Simulation summary

Formula, Symmetry, System, Method, V/N [A^3/atom], lab value
BiRuO3, R3c, -, vdW-DF-C09, 12.0, -
In2BAl2N5, R3m, -, DFT-LDA, 11.3, -
ScMn6Ge6, P6/mmm, -, PET-OMat-S (machine-learned potential), 14.2, volume 14.33 Å³/atom (diffraction)
epsilon-Cu3Sn, Pmmn, -1.2% biaxial strain in the (001) plane, DFT-LDA, 13.4, unstrained Cu3Sn (Pmmn): volume 14.05 Å³/atom (diffraction)
Ag2In2Si, Cm, P = 16 GPa, PET-MAD-S 1.6 (machine-learned potential), 16.7, -
SnGeO4, P21/c, -, DFT (PBE), 11.1, -
cubic cesium cadmium chloride, -, "biaxial ε∥ = +1%, (001) plane", DFT-LDA, 27.0, unstrained CsCdCl3 (Pm-3m): volume 28.12 Å³/atom (diffraction)
CuSn4, I4/mmm, -, DFT (PBE), 24.5, -
PbCdS2, P3m1, P = 4 GPa, DFT (r2SCAN), 27.6, -
Rb2Ca2AsSb, P4mm, "biaxial ε∥ = +1%, (001) plane", DFT-LDA, 35.8, -
wurtzite gallium phosphide, -, -, GFN1-xTB (tight binding), 22.5, GaP (F-43m): volume 20.24 Å³/atom (diffraction)
Pb2HfTiO6, P4/mmm, P = 4.5 GPa, DFT (PBEsol), 12.7, -